Simulation summary

Calculations on Pd4In (space group Imma, orthorhombic) with r²SCAN+rVV10 yield a volume of 16 Å^3/atom. With BEEF-vdW, we obtain for Ca2NiGe2 (space group C2/m, monoclinic) (remark: doubtful: it includes the strain energy of another functional's geometry) a formation energy of -0.6 eV/atom. Calculations on C2H4O2SSe (space group Pc, monoclinic) with PET-OMat-S+D3(BJ) (machine-learned potential) yield a volume of 12 Å^3/atom. In experiments on it, the volume is 11.87 Å³/atom (173 K, diffraction). With LDA, we obtain for WB4 (space group Immm, orthorhombic) (+3.38% shear strain between [100] and [010]) a near-Fermi-level density of states (DOS, window half-width ≈ 0.2 eV) of 0.085 states/eV per atom. Calculations on NiCo6Ag (space group P4/mmm, tetragonal) with MACE-MPA-0 (machine-learned potential) (remark: without LO-TO splitting) yield a highest phonon wavenumber at q = 0 (without LO–TO splitting) of 237 cm^-1. Calculations on YFeIn (space group C2/m) (at 6 GPa) with PBEsol yield a net spin moment of 0.1 Bohr magnetons per atom. With optB88-vdW, we obtain for Hf2CoPd3Ge3 (space group Amm2, orthorhombic) (remark: doubtful: it includes the strain energy of another functional's geometry) a formation energy of -0.5 eV/atom. With PET-OMat-S (machine-learned potential), we obtain for Sc3Pb7 (space group Cmmm) a volume of 27 Å^3/atom.